Computed values

When Cs₂HgSn₃S₈ in P2₁2₁2₁ (geometry from r2SCAN plus rVV10 nonlocal correlation) is calculated with LC-ωPBE, the computed E_gap is 7.5 eV. In the lab, it shows a band gap of 2.72 eV (orthorhombic).
When Ba2InSbSe5 in Cmc21 is calculated with LAK, the unit-cell edge length a is 4.377 Å, the b lattice parameter is 19.615 Å and the c-axis lattice parameter is 13.474 Å. Measurements on it find a = 4.305, b = 18.968, c = 13.034 Å (153 K, X-ray diffraction, on the paper's own axes).
We ran HSE06+D3 on bcc Li and found that its unit-cell edge length a is 3.320 Å. As measured, Li (Im-3m) has a = 3.46 Å (bcc, equilibrium value at absolute zero).
We ran B3LYP on celestine (SrSO4) in Pnma and found that its computed E_gap is 8.1 eV.
We ran PBEsol on scheelite-type PbWO₄ in I4₁/a and found that its high-frequency relative permittivity is 5.05. As measured, it has an electronic permittivity of 4.3 (single crystal, in the basal plane, 293 K, infrared reflectivity oscillator fit).
When spinel MnCr2S4 in Fd-3m is calculated with HSEsol, the computed E_gap is 1.9 eV.
We ran PBE on phenakite-type Li₂BeF₄ and found that its formation energy per atom is -3.1 eV per atom. As measured, it has a formation enthalpy of -2273 kJ/mol (298 K, Kubaschewski's thermochemical tables).
We ran r2SCAN+rVV10 on K2Si4O9 in P63/m and found that its formation energy per atom is -2.9 eV per atom. When K2Si4O9 (β) is measured, the formation enthalpy is -4330.4 kJ/mol (298 K).
When LuNiSi₃ in Cmmm is calculated with optB86b-vdW, the longitudinal elastic wave velocity is 6.01 km s⁻¹, the transverse sound speed cT is 3.57 km s⁻¹ and the θD is 468 K.
When B2 LuIr is calculated with BEEF-vdW, with its ensemble's spread, the formation energy per atom is -0.9 eV per atom. As measured, LuIr (Pm-3m) has a formation enthalpy of -171 kJ/mol (298 K, high temperature calorimetry).
We ran rev-vdW-DF2 on Hf₂SnC MAX phase and found that its formation energy per atom is -0.8 eV per atom.
We ran r2SCAN on InVO4 in Cmcm and found that its computed minimum direct band gap is 3.60 eV.
When LiN₃ in C2/m is calculated with optB86b-vdW, the incompressibility is 38 GPa. In experiments on it, the bulk modulus is 19.1 GPa (equation of state).
When Cr₂O₃ in R3̄c is calculated with PBE0 (remark: the highest of several in any direction), the zone-center LO phonon frequency is 756 cm⁻¹.
We ran r2SCANh on vysotskite (PdS) and found that its computed minimum direct band gap is 0.88 eV. When it is measured, the band gap is 1.6 eV.
We ran LDA on ZnSnSb₂ in I4̄2d and found that its unit-cell edge length a is 6.209 Å and its c-axis lattice parameter is 12.484 Å. Experiment gives ZnSnSb2 (I-42d) a = 6.284, c = 12.556 Å (295 K, powder XRD).